The (010) surface of SmAcBe2O5 in C2 was studied in r2SCAN, where its surface energy equals 1.28 J m⁻². Within r2SCAN+rVV10, trigonal Br2Cd2I2Te3 in P-3m1 is found to have a calculated minimum direct band gap of 0.95 eV. orthorhombic BaHgMgSb2 in Pnma was studied in HSE06+D3, where its calculated Eg equals 0.35 eV. Within r2SCAN, orthorhombic AsCdCuRb4Sn in Pmma is found to have a V/N of 36.9 A^3/atom. Within r2SCAN+rVV10, trigonal silver aluminum sulfide in P3m1 is found to have a volumetric mass density of 4.56 g/cm³ and a cohesive energy of 4.11 eV per atom. When AgAlS2 (chalcopyrite, I-42d) is measured, the density is 3.94 g/cm³. tetragonal H2Li2Pd in I4/mmm was studied in r2SCAN, where its shear modulus equals 33 GPa and its elastic modulus (E) equals 80 GPa. Within HSE06, rhombohedral AuCs8In5Tl6 in R-3c is found to have a calculated minimum direct band gap of 0.92 eV and a bandgap calculated with spin–orbit coupling (SOC) of 0.55 eV. Within HSE06, trigonal In2Mg2S4Se in P-3m1 is found to have a HSE06 conduction-band complexity factor of 0.9, a me* (HSE06, lightest direction) of 0.20 m_0, a me* (HSE06, heaviest direction) of 0.25 m_0, a smallest HSE06 direct gap between the first and second conduction bands near the band edge of 0.72 eV, an assured electron Fermi-surface complexity factor Nv*K* at the HSE06 level of 0.9 and an assured m*_DOS,e (HSE06) of 0.21 m_0. rhodium(III) oxide(II) was studied in r2SCAN, where its E_f equals -0.89 eV per atom. In the lab, Rh2O3 (phase not stated) shows a formation enthalpy of -382.39 kJ/mol (298 K). monoclinic TiO in C2/m was studied in r2SCAN+U (remark: without scattering by electrons or spins), where its κL along a at 300 K (BTE, r2SCAN+U) equals 22.90 W m-1 K-1, its lattice thermal conductivity along the b axis at 300 K (BTE, r2SCAN+U) equals 21.93 W m-1 K-1, its c-axis lattice thermal conductivity at 300 K from the Boltzmann transport equation with r2SCAN+U equals 19.07 W m-1 K-1, its maximum directional κL at 300 K from the r2SCAN+U phonon Boltzmann transport equation equals 22.90 W m-1 K-1 and its directionally averaged isotopically pure lattice thermal conductivity κ_lat at 300 K from the Boltzmann transport equation with r²SCAN+U equals 21.68 W m-1 K-1. Experiment gives TiO (cubic NaCl type, Fm-3m) a thermal conductivity of 11 W/(m K). hexagonal sodium metaborate in P6_3/m was studied in r2SCAN, where its volumetric mass density equals 2.10 g/cm³, its formation energy ΔEcp relative to the most competing phases equals 66 meV atom⁻¹ and its cohesive energy equals 5.61 eV per atom. Experiment gives NaBO2 (R-3c) a density of 2.464 g/cm³ (298 K). Within r2SCAN, monoclinic Ba2HfLa2Mg3Nd2O18Ta2 in P2_1/c is found to have a V/N of 13.1 A^3/atom. the ilmenite-type O3SnTi(0001) surface in R-3 was studied in r2SCAN, where its surface energy equals 0.03 J m⁻². Within HSE06, monoclinic O5SrTi2 in C2 is found to have a calculated minimum direct band gap of 4.08 eV and a bandgap calculated with spin–orbit coupling (SOC) of 3.45 eV. Within HSE06, trigonal Cd2CsMgPrS5 in P3m1 (remark: 4f levels left out) is found to have a calculated minimum direct band gap of 3.04 eV and a bandgap calculated with spin–orbit coupling (SOC) of 2.96 eV. Within Boltzmann equation in the hybrid HSE06, monoclinic Cu3GeNbO11Ta2 in C2/c (temperature: 400) is found to have an average κL at 400 K (HSE06, BTE) of 1.94 W m-1 K-1, a mode-averaged relative phonon linewidth ⟨Γ/ω⟩ (HSE06 + BTE, 400 K) of 6.37 % and an off-diagonal share of the lattice thermal conductivity at 400 K in an HSE06 BTE calculation of 43.02 %. monoclinic potassium tetratitanate in C2/c was studied in r2SCAN+U, where its volumetric mass density equals 3.43 g/cm³ and its formation energy ΔEcp relative to the most competing phases equals 20 meV atom⁻¹. orthorhombic AuNa2Sb in Cmcm was studied in r2SCAN+rVV10, where its V/N equals 25.1 A^3/atom. In the lab, it shows a volume of 25.62 Å³/atom (diffraction). Within r2SCAN, orthorhombic Be2GeO4 in Cmc2_1 is found to have a calculated Eg of 4.66 eV. Within anisotropic Eliashberg theory in r2SCAN, monoclinic CuRhSe4 in P2_1/c (spin-orbit: if heavy) is found to have an anisotropic Eliashberg Tc (r2SCAN, with any spin-orbit correction) of 0.6 K. CdZn3Sb8 in P21 was studied in HSE06, where its calculated minimum direct band gap equals 1.25 eV. Within r2SCAN, cubic SbTa3 in Pm-3n is found to have a net spin moment of 0.00 μ_B/atom. tetragonal N4O3Si3Y2 in P-42_1m (temperature: 300) was studied in Boltzmann equation in PET-MAD, on a structure that the potential relaxed and DFT didn't, where its wave-like tunneling fraction of κL at 300 K from the Boltzmann transport equation with a machine learning potential equals 18.49 %, its four-phonon scattering rate normalized to the total rate for heat-carrying phonons at 300 K (BTE with MLP force constants) equals 7.5 %, its mean free path above which phonons carry half of the heat at 300 K (Boltzmann transport, machine-learned potential) equals 35.2 nm, its phonon thermal conductivity along a at 300 K from the BTE with MLIP force constants equals 4.15 W m-1 K-1, its lattice thermal conductivity along the b axis at 300 K from the Boltzmann transport equation with a machine-learning potential equals 4.15 W m-1 K-1 and its κL along c at 300 K (MLIP-BTE) equals 3.06 W m-1 K-1. Within r2SCAN+D4, monoclinic mercury selenide in C2/c is found to have a bulk modulus B of 17 GPa. In the lab, HgSe (F-43m) shows a bulk modulus of 50 GPa. Within optB86b-vdW, cubic thallium fluoride in Fm-3m is found to have a net spin moment of 0.00 μ_B/atom. Within r2SCAN, trigonal Ba3Li2O16P4Zr in P3 is found to have a V/N of 14.4 A^3/atom. Within HSE06, rhombohedral AlLaO12Ti3Zn3 in R-3 is found to have a V/N of 10.2 A^3/atom. Within r2SCAN, sulvanite-type copper tantalum selenide is found to have a shear modulus of 24 GPa and an elastic modulus (E) of 60 GPa. Within r2SCAN+U, Cu2Ta3NbO11 in Cc is found to have a V/N of 12.3 A^3/atom. Within HSE06, trigonal Ga3LiP4Sn in P3m1 is found to have a calculated Eg of 1.71 eV. Li5Nb5WO18 in P3 was studied in r2SCANh, where its bandgap calculated with spin–orbit coupling (SOC) equals 4.35 eV, its volumetric mass density equals 5.14 g/cm³ and its formation energy ΔEcp relative to the most competing phases equals 9 meV atom⁻¹. Hf3RuOs2 in P-3m1 was studied in r2SCAN, where its intrinsic resistivity at 300 K equals 4.4 μΩ cm.